Calculated properties

With r2SCAN+U, we obtain for Ag₃MnV₂O₈ (P1̄) a mean atomic volume of 12.9 Å³/atom. With r2SCAN, we obtain for Pt₇Sb (Fm3̄m) a mean atomic volume of 15.9 Å³/atom. With PBE, we obtain for K3VO3S (P21/m) a mean atomic volume of 26.1 Å³/atom. Calculations on VI₂ (Pbcn) with r2SCAN+U+rVV10 yield a mean atomic volume of 31.4 Å³/atom. Calculations on RbTlS₂ (I4̄m2) with r2SCAN+rVV10 yield a mean atomic volume of 28.1 Å³/atom. With r2SCAN+rVV10, we obtain for K₂Zr(BO₃)₂ (R3̄m) a mean atomic volume of 12.6 Å³/atom. In experiments on it, the volume is 12.83 Å³/atom (diffraction). With r2SCAN+rVV10, we obtain for InSiI₅ (Cmme) a mean atomic volume of 46.0 Å³/atom. Calculations on CaSiO₃ (Imma) with r2SCAN yield a mean atomic volume of 9.1 Å³/atom. When CaSiO3 (P-1) is measured, the volume is 12.18 Å³/atom (diffraction). Calculations on KTaO₃ (R3̄) with r2SCAN yield a mean atomic volume of 15.2 Å³/atom. Experimentally, KTaO3 (Pm-3m) has a volume of 12.69 Å³/atom (298 K, diffraction). Calculations on GdTaN₂ (P6₃/mmc) with r2SCAN yield a mean atomic volume of 12.3 Å³/atom. Calculations on Mg(OH)₂ (Pna2₁) with r2SCAN+D3 yield a mean atomic volume of 7.5 Å³/atom. As measured, Mg(OH)2 (P-3m1) has a volume of 8.20 Å³/atom (diffraction). With r2SCAN, we obtain for ordered Zr₀.₅Ti₀.₅B₂ (Immm) a mean atomic volume of 9.5 Å³/atom.